| Formula | Symmetry | System | expt. | Theory | Result |
|---|---|---|---|---|---|
| Sc2O2S | P63/mmc | - | volume 13.43 Å³/atom (diffraction) | DFT (r2SCAN) | volume 13.5 Å³ per atom |
| MgMoN2 | P6_3/mmc | - | - | DFT (r2SCAN) | electronic permittivity by r2SCAN 11.17 |
| inverse spinel Zn2SnO4 | Imma | ion: H, by: interstitial, directions: 1 | - | a learned potential (on structures that it relaxed and DFT didn't) | migration barrier for interstitial H along the easiest path, by a learned potential 0.26 eV |
| Pm2Eu | I4/mmm | - | - | DFT (r2SCAN) | share of the equilibrium shape on {001} 18.6 % |
| Ti2CO (100) surface | I4_1/amd | - | - | DFT (r2SCAN) | surface energy 1.53 J/m² |
| Ca8SnN2 | Immm | - | - | optB86b-vdW | formation energy -0.68 eV per atom |
| MnCo5Al6 | Cmmm | - | - | DFT (r2SCAN) | shear modulus 100 GPa; Young's modulus 248 GPa |
| Ta26Cu | Im-3m | spin-unpolarized | - | DFT (r2SCAN) | density 16.41 g/cm³; cohesive energy 7.78 eV/atom; states at Fermi level 1.086 per eV per atom |